SnHgSe2 (space group R-3m) | PET-MAD-S 1.6 (machine-learned potential) | cell volume per atom: 25.4 Å^3/atom
Ba2ZrTiO6 (space group P4/mmm), under 8 GPa | rigid-ion Morse (force field) | cell volume per atom: 13.2 Å^3/atom
WMoN2 (space group P3m1), -1.2% biaxial strain in the (0001) plane | PET-MAD-S 1.6 (machine-learned potential) | cell volume per atom: 11.7 Å^3/atom
PbGe5C2 (space group P3m1) | vdW-DF | cell volume per atom: 21.1 Å^3/atom
luzonite-type In3GaAs4 (space group P-43m) | PET-OMat-S (machine-learned potential) | cell volume per atom: 28.1 Å^3/atom
ReMo3S8 (space group Imm2) | DFT-LDA | cell volume per atom: 16.7 Å^3/atom
Cd4SSeTe2 (space group P4/mmm) | SevenNet-l3i5 (machine-learned potential) | cell volume per atom: 25.7 Å^3/atom
CuCrO2 (space group C2/m), under 20 GPa | DFT (PBEsol) | cell volume per atom: 9.3 Å^3/atom [experiment: CuCrO2 (R-3m) at ambient pressure: volume 10.91 Å³/atom (diffraction)]
beta-NaHSO4 | r2SCAN meta-GGA | cell volume per atom: 11.6 Å^3/atom
Zn3BN3 (space group P4/mmm) | SevenNet-0 (machine-learned potential) | cell volume per atom: 10.5 Å^3/atom
AgCrS2 (space group R3m), uniaxially strained by +2% along [0001] | r2SCAN meta-GGA | cell volume per atom: 18.4 Å^3/atom [experiment: unstrained AgCrS2 (R3m): volume 17.93 Å³/atom (4 K, diffraction)]
Zr2Rh (space group I4/mcm) | PET-OMat-S (machine-learned potential) | cell volume per atom: 20.1 Å^3/atom
NbW3Se8 (space group Pmm2), +3.6% uniaxial strain along [100] | PBE+D3(BJ) | cell volume per atom: 20.6 Å^3/atom
FeB-type TiSi (space group Pnma), (001)-plane biaxial strain: +2.4% | r2SCAN meta-GGA | cell volume per atom: 15.3 Å^3/atom
Ge3N4 (space group I-43d) | DFT (PBEsol) | cell volume per atom: 11.4 Å^3/atom
LaYTaNbO8 (space group P2) | DFT (PBEsol) | cell volume per atom: 12.8 Å^3/atom
Ga5Al3Se8 (space group P3m1), (0001)-plane biaxial strain: -2% | r²SCAN+D3(BJ) | cell volume per atom: 23.9 Å^3/atom
SrSbP (space group P4/nmm), (001)-plane biaxial strain: +2.4% | PBE+D3 | cell volume per atom: 30.4 Å^3/atom
Hf2WSiC4 (space group P3m1), under 6 GPa | PET-OMAD-S (machine-learned potential) | cell volume per atom: 13.1 Å^3/atom
CeRhCd2In3 (space group P-4m2), (100)-plane biaxial strain: +3% | DFT (PBEsol) | cell volume per atom: 23.3 Å^3/atom
Cs2RbPb3I9 (space group P-3m1) | r2SCAN meta-GGA | cell volume per atom: 50.8 Å^3/atom
SnSi3CGe3 (space group Cm) | DFT (PBE) | cell volume per atom: 20.3 Å^3/atom
Sb2SeTe2 (space group R3m) | PET-OMat-S+D3(BJ) (machine-learned potential) | cell volume per atom: 29.8 Å^3/atom [experiment: Sb2SeTe2 (R-3m): volume 30.32 Å³/atom (302 K, diffraction)]
Ba2SI2 (space group Ibam), +1.5% uniaxial strain along [010] | PET-MAD-S 1.6 (machine-learned potential) | cell volume per atom: 44.6 Å^3/atom
NaKH2S2 (space group Pccm) | DFT (PBE) | cell volume per atom: 24.9 Å^3/atom
LiAlTaP3 (space group Ama2) | r2SCAN meta-GGA (remark: doubtful: it relaxed to a cell whose proportions differ from the given one's by over 8%) | cell volume per atom: 20.0 Å^3/atom
Ti4SiC (space group Imma) | DFT (PBE) | cell volume per atom: 15.8 Å^3/atom
Ti2WMoSi4 (space group Pm), (001)-plane biaxial strain: +3% | DFT-LDA | cell volume per atom: 14.4 Å^3/atom
LiBiO3 (space group R-3c) | DFT (PBE) | cell volume per atom: 12.7 Å^3/atom
CdV2GeO6 (space group R3) | SevenNet-l3i5 (machine-learned potential) | cell volume per atom: 12.3 Å^3/atom
cubic BAs (space group F-43m), at 3 GPa | PBE+D3(BJ) | cell volume per atom: 13.3 Å^3/atom [experiment: BAs (F-43m) at ambient pressure: volume 13.63 Å³/atom (diffraction)]
YAl2N3 (space group Cmc21) | SevenNet-0+D3(BJ) (machine-learned potential) | cell volume per atom: 12.3 Å^3/atom